DFT results

Ni9Zn2Sb (No. 123) by r2SCAN+rVV10 => DOS within ~0.4 eV of E_F 0.744 states/eV per atom, spin polarisation of the electronic states near the Fermi level -46.58 %, largest local magnetic moment (spin contribution) 0.546 μ_B
FeCoN2 (No. 115) by TM => DOS within ~0.4 eV of E_F 0.618 states/eV per atom, ΔE_mix vs. F-43m CoN and F-43m FeN -18.93 meV atom⁻¹
PtAg2Cu5 (No. 8) by OFR2 => DOS within ~0.4 eV of E_F 0.327 states/eV per atom
CaMg14Hf (No. 123), neutral magnesium vacancy (V_Mg) (site 4 of 5), 32-site supercell by LAK => DOS within ~0.4 eV of E_F 0.528 states/eV per atom
Ta2Se3Te (P-6m2) by SG4 => DOS within ~0.4 eV of E_F 0.737 states/eV per atom
MgIrP (No. 62), neutral hydrogen at an interstitial site (H_i), 24-site supercell by PBEsol => DOS within ~0.4 eV of E_F 0.340 states/eV per atom
HfTi5Nb2N8 (No. 139), iron at the titanium position (Fe_Ti) (site 1 of 2), doped with 20% iron by HSE06 (remark: doubtful) => DOS within ~0.4 eV of E_F 0.326 states/eV per atom, spin polarisation of the electronic states near the Fermi level 0.72 %, M_tot per cell 3.56 μ_B, largest local magnetic moment (spin contribution) 3.438 μ_B
Zr2VCN2 (No. 156), iron at the vanadium position (Fe_V), 1 of 4 replaced by v2-sregTM => DOS within ~0.4 eV of E_F 0.275 states/eV per atom, spin polarisation of the electronic states near the Fermi level -2.43 %, M_tot per cell 3.136 μ_B, largest local magnetic moment (spin contribution) 1.663 μ_B
BaMgCuAs2 (No. 119), neutral barium vacancy (V_Ba), 25-site supercell by r²SCAN => DOS within ~0.4 eV of E_F 0.546 states/eV per atom
Fe3Ge (No. 225) by LDA => DOS within ~0.4 eV of E_F 0.969 states/eV per atom, spin polarisation of the electronic states near the Fermi level -7.88 %, largest local magnetic moment (spin contribution) 2.466 μ_B [expt.: Fe3Ge (Pm-3m): ordered moment = 2.2 μB (for Fe, by magnetisation measurements)]
Ni4GeSi3 (No. 36), aluminum at the silicon position (Al_Si) (next to 6 Ni and 2 Si), doped with 8.33% aluminum by HSE12 => DOS within ~0.4 eV of E_F 0.181 states/eV per atom
WP2 (C2/m), Ag substituting for W, 10% Ag by TM => DOS within ~0.4 eV of E_F 0.371 states/eV per atom
AlB2-type HfB2 (P6/mmm) by WC => DOS within ~0.4 eV of E_F 0.099 states/eV per atom
Ag7Cu (No. 225), zinc at the copper position (Zn_Cu), 1 of 4 replaced by r²SCAN => DOS within ~0.4 eV of E_F 0.261 states/eV per atom
Y4As3Sb (No. 65), tellurium at the arsenic position (Te_As) (site 1 of 2), 1 of 12 replaced by r²SCAN => DOS within ~0.4 eV of E_F 0.120 states/eV per atom
Hf4Nb2Al3C3 (C2/c), In substituting for Al (site 2 of 2), 1 in 6 by SCAN+rVV10 => DOS within ~0.4 eV of E_F 0.332 states/eV per atom
rocksalt ZrC (No. 225), lithium at the zirconium position (Li_Zr), 1 of 16 replaced by r²SCAN => DOS within ~0.4 eV of E_F 0.259 states/eV per atom
YRh2Bi2 (No. 59) by PBEsol => DOS within ~0.4 eV of E_F 0.567 states/eV per atom
SrAl3Si (No. 107), antimony at the silicon position (Sb_Si), 1 of 5 replaced by r²SCAN => DOS within ~0.4 eV of E_F 0.388 states/eV per atom
MoAl4 (No. 8), copper at the molybdenum position (Cu_Mo) (10-fold site), 1 of 6 replaced by HSEsol => DOS within ~0.4 eV of E_F 0.224 states/eV per atom
C15 TaCr2 by HSE12s => DOS within ~0.4 eV of E_F 0.617 states/eV per atom
K2Ni4Te3Se (No. 38) by HSE06 => DOS within ~0.4 eV of E_F 0.343 states/eV per atom
Fe2Au4Pd3 (No. 12) by BLYP => DOS within ~0.4 eV of E_F 0.807 states/eV per atom, spin polarisation of the electronic states near the Fermi level -65.15 %, largest local magnetic moment (spin contribution) 3.145 μ_B
La2Pd3AuAs4 (No. 115), neutral gold on the palladium site (Au_Pd) (4-fold site), 30-site supercell by r2SCAN+D3(BJ)-ATM+SOC => DOS within ~0.4 eV of E_F 0.348 states/eV per atom
ZrTiMoIr (No. 216), hafnium at the titanium position (Hf_Ti), 1 of 8 replaced by PBEsol => DOS within ~0.4 eV of E_F 0.751 states/eV per atom
Y3Ag2Al7 (No. 12), tin at the aluminum position (Sn_Al) (6-fold site), 1 of 21 replaced by PBEsol => DOS within ~0.4 eV of E_F 0.347 states/eV per atom
RaPtBiO6 (No. 149), neutral platinum self-interstitial (Pt_i), 27-site supercell by r²SCAN => DOS within ~0.4 eV of E_F 0.579 states/eV per atom
TaNb2Al (P4/mmm), Mo substituting for Ta, 1 in 8 by r²SCAN => DOS within ~0.4 eV of E_F 0.658 states/eV per atom
low-temperature orthorhombic La2CuO4, fluorine at the oxygen position (F_O) (6-fold site), 1 of 16 replaced by HSE06 => DOS within ~0.4 eV of E_F 0.085 states/eV per atom
TaNb7AsP7 (No. 3) by HSE03 => DOS within ~0.4 eV of E_F 0.173 states/eV per atom
B2 PdCu by AM05 => DOS within ~0.4 eV of E_F 1.070 states/eV per atom
SrCa7 (No. 225), lanthanum at the strontium position (La_Sr), 1 of 4 replaced by r2SCAN-L => DOS within ~0.4 eV of E_F 1.231 states/eV per atom